{"compound": "Ti3Pb", "space_group": "Pm-3n", "method": "r2SCAN", "net magnetic moment μ [Bohr magnetons per atom]": 0.86}
{"compound": "SnSe2 (tin diselenide)", "space_group": "I-42d", "method": "PBEsol", "median of the energy distribution of optical transitions [eV]": 4.016}
{"compound": "AuPO2", "space_group": "Pm", "method": "rev-vdW-DF2", "average volume per atom [Å^3/atom]": 15.3}
{"compound": "cubic inverse perovskite Ca3GeO", "method": "r2SCAN", "average volume per atom [Å^3/atom]": 20.8, "experimental value": "volume 21.14 Å³/atom (diffraction)"}
{"compound": "NaCuMnSe2", "space_group": "P3m1", "method": "PBEsol0", "maximum local spin moment [Bohr magnetons]": 4.462}
{"compound": "pyrite-type iridium oxide", "method": "PBEsol", "average volume per atom [Å^3/atom]": 9.7, "experimental value": "IrO2 (P42/mnm): volume 10.68 Å³/atom (diffraction)"}
{"compound": "HgZnS2", "space_group": "Cm", "method": "Stillinger-Weber (force field)", "average volume per atom [Å^3/atom]": 22.3}
{"compound": "Mn2B (dimanganese boride)", "space_group": "I4/mcm", "method": "PBEsol", "average volume per atom [Å^3/atom]": 8.5, "experimental value": "volume 9.29 Å³/atom (diffraction)"}
{"compound": "CoPdSi2", "space_group": "P21", "method": "PET-OMat-S (machine-learned potential)", "average volume per atom [Å^3/atom]": 12.6}
{"compound": "ZrCuSi", "space_group": "Pnma", "method": "r2SCAN", "ΔH_f [eV per atom]": -0.71}
{"compound": "Mg2C3 (magnesium sesquicarbide)", "space_group": "C2/m", "method": "LAK", "ΔH_f [eV per atom]": 0.09, "experimental value": "Mg2C3 (Pnnm): formation enthalpy 0.165 eV/atom (298 K)"}
{"compound": "Sc4RuCo", "space_group": "I422", "method": "rVV10", "remark": "doubtful: it includes the strain energy of another functional's geometry", "ΔH_f [eV per atom]": -0.34}
{"compound": "LaGaTe2", "space_group": "Pmn21", "method": "PBEsol", "ΔH_f [eV per atom]": -1.10}
{"compound": "RbCN", "space_group": "R3m", "method": "SevenNet-l3i5 (machine-learned potential)", "average volume per atom [Å^3/atom]": 22.6}
{"compound": "Y2AuMg", "space_group": "Fm-3m", "method": "r2SCAN", "average volume per atom [Å^3/atom]": 24.7}
{"compound": "ordered Hg0.75Zn0.25Se0.25S0.25Te0.5", "space_group": "P3m1", "system": "3 + 3 superlattice", "method": "MACE-MPA-0+D3(BJ) (machine-learned potential)", "ΔH_f [eV per atom]": -0.22}
{"compound": "ordered NaSrZn0.5Hg0.5Bi", "space_group": "P-4m2", "system": "2 + 2 superlattice", "method": "HSE06", "directionally averaged hole effective mass (harmonic mean) [m_e]": 0.236}
{"compound": "MgNbFeCo", "space_group": "P4/nmm", "system": "1 + 1 superlattice", "method": "PBEsol", "density [g/cm3]": 7.330, "mean nearest-neighbour (NN) spacing [Å]": 2.554, "a-axis lattice constant [Å]": 4.207, "length of lattice vector c [Å]": 5.938, "average distance between Co and its 8 nearest neighbours [Å]": 2.581, "average distance between Fe and its 8 nearest neighbours [Å]": 2.569}
{"compound": "CsRbH2Te2", "space_group": "P21/m", "system": "2 + 2 superlattice", "method": "HSE06", "calculated band gap E_g [eV]": 3.33}
{"compound": "ordered Si0.5Ge0.5S2", "space_group": "P-3m1", "system": "2 + 2 superlattice", "method": "rVV10", "average volume per atom [Å^3/atom]": 19.5}
{"compound": "MoCoIr2", "space_group": "P4/mmm", "method": "PBEsol", "ΔH_f [eV per atom]": -0.18}
{"compound": "CuAuS2F2", "space_group": "P2/m", "system": "1 + 1 superlattice", "method": "r2SCAN+D3(BJ)-ATM", "DOS near E_F (about ±0.4 eV) [states/eV per atom]": 0.504}
{"compound": "ZrTaSiGe3", "space_group": "Pmm2", "system": "1 + 1 superlattice", "method": "PET-MAD-S 1.6 (machine-learned potential)", "ΔH_f [eV per atom]": -0.24}
{"compound": "Mg2Ag3In", "space_group": "P-3m1", "method": "MACE-MPA-0 (machine-learned potential)", "ΔH_f [eV per atom]": -0.19}
{"compound": "SnS2 (tin disulfide)", "space_group": "I-42d", "method": "TASK", "electron band mass [m_e]": 0.69}
{"compound": "BaPd2Ga", "space_group": "R-3m", "method": "SevenNet-0 (machine-learned potential)", "C44 [GPa]": 15.47, "ν (Hill average)": 0.348, "aggregate compressional wave velocity V_P [km s⁻¹]": 3.398, "polycrystalline shear wave velocity [km s⁻¹]": 1.641, "Debye characteristic temperature from elastic data [K]": 189.8}
{"compound": "LiCaCl3", "space_group": "R3c", "method": "HSE06", "ΔH_f [eV per atom]": -2.28}
{"compound": "Ca4CdPb2", "space_group": "R-3m", "method": "r2SCAN", "density [g/cm3]": 5.060, "mean nearest-neighbour (NN) spacing [Å]": 3.294, "a-axis lattice constant [Å]": 5.426, "length of lattice vector c [Å]": 26.53, "average distance between Pb and its 8 nearest neighbours [Å]": 3.321}
{"compound": "Sr2Ag2PBi", "space_group": "P3m1", "method": "WC", "optical reflectivity at a wavelength of 589 nm [%]": 54.53, "n(589 nm)": 4.921, "imaginary part of the refractive index at 589 nm": 2.869, "n(193 nm)": 1.303, "imaginary part of the refractive index at 193 nm": 1.876}
{"compound": "Ni2MnFe", "space_group": "Pmmm", "system": "3 + 3 superlattice", "method": "PBEsol", "remark": "doubtful", "net magnetic moment μ [Bohr magnetons per atom]": 1.07}
{"compound": "MnZnMo2O8", "space_group": "P2", "system": "1 + 1 superlattice", "method": "SevenNet-0 (machine-learned potential)", "Debye characteristic temperature from elastic data [K]": 333.6}
{"compound": "YRh", "space_group": "P63/mmc", "method": "HSE06", "ΔH_f [eV per atom]": -0.95, "experimental value": "YRh (Pm-3m): formation enthalpy -152 kJ/mol, or -0.789 eV/atom"}